Computed values

We ran PBEsol on orthorhombic CoP (cobalt monophosphide) in Pnma and found that its Co spin magnetic moment ms is 0.00 μ_B.
We ran PBEsol on orthorhombic Co2Si (dicobalt silicide) in Pnma and found that its Co spin magnetic moment ms is 0.29 μ_B.
When tetragonal Ga3Co in P42/mnm is calculated with AM05, the Co spin magnetic moment ms is 0.00 μ_B.
When hexagonal Co3LuB2 in P6/mmm is calculated with MS2, the Co spin magnetic moment ms is 0.57 μ_B.
When Co2MnSn in Fm-3m is calculated with PBEsol, the Co spin magnetic moment ms is 1.00 μ_B and the Mn spin magnetic moment ms is 3.07 μ_B. Experiment gives it an ordered moment of 0.75 μB (L2_1, for Co) and an ordered moment of 3.6 μB (L2_1, for Mn).
We ran r2SCAN+D3 on Heusler Co2MnSi in Fm-3m and found that its Co spin magnetic moment ms is 1.09 μ_B and its Mn spin magnetic moment ms is 3.06 μ_B. As measured, it has an ordered moment of 0.75 μB (Heusler, for Co) and an ordered moment of 3.6 μB (L21, for Mn).
When Co2TiSi in Fm-3m is calculated with r2SCAN0, the Co spin magnetic moment ms is 1.53 μ_B and the Ti spin magnetic moment ms is 0.52 μ_B.
When cubic cobalt diselenide in Pa-3 is calculated with HSE06, the Co spin magnetic moment ms is 1.17 μ_B.
We ran r2SCAN on corundum-type Nb2Co4O9 and found that its Co spin magnetic moment ms is 2.54 μ_B. As measured, Nb2Co4O9 (P-3c1) has an ordered moment of 3 μB (for Co, 4.2 K).
When L21 FeCo2Si is calculated with HSEsol, the Co spin magnetic moment ms is 1.57 μ_B and the Fe spin magnetic moment ms is 3.28 μ_B. Measurements on it find an ordered moment of 1.2 μB (L2_1 full Heusler, for Co, 300 K, XMCD at L2) and an ordered moment of 2.6 μB (L2_1 full Heusler, for Fe, 300 K, XMCD at L2).
When L21 AlTiCo2 is calculated with revPBE+D3, the Co spin magnetic moment ms is 0.60 μ_B. In experiments on AlTiCo2 (Fm-3m), the ordered moment is 0.35 μB (for Co).
When cubic CoS2 (cobalt disulfide) in Pa-3 is calculated with RPBE, the Co spin magnetic moment ms is 0.94 μ_B. Measurements on it find an ordered moment of 0.85 μB (for Co, neutron diffraction).
When ilmenite cobalt titanate is calculated with rVV10, the Co spin magnetic moment ms is 2.41 μ_B. Experimentally, it has an ordered moment of 3.08 μB (for Co, at 1.5 K, by neutron diffraction, on a powder).
When B2 CoAl in Pm-3m is calculated with vdW-DF-cx, the Co spin magnetic moment ms is 0.00 μ_B.
We ran PBE+D3 on hcp cobalt in P63/mmc and found that its Co spin magnetic moment ms is 1.66 μ_B. In the lab, it shows an ordered moment of 1.72 μB (for Co, 0 K, neutron diffraction).
We ran BLYP on orthorhombic CoGa2O4 (cobalt gallate) in Imma and found that its Co spin magnetic moment ms is 2.46 μ_B.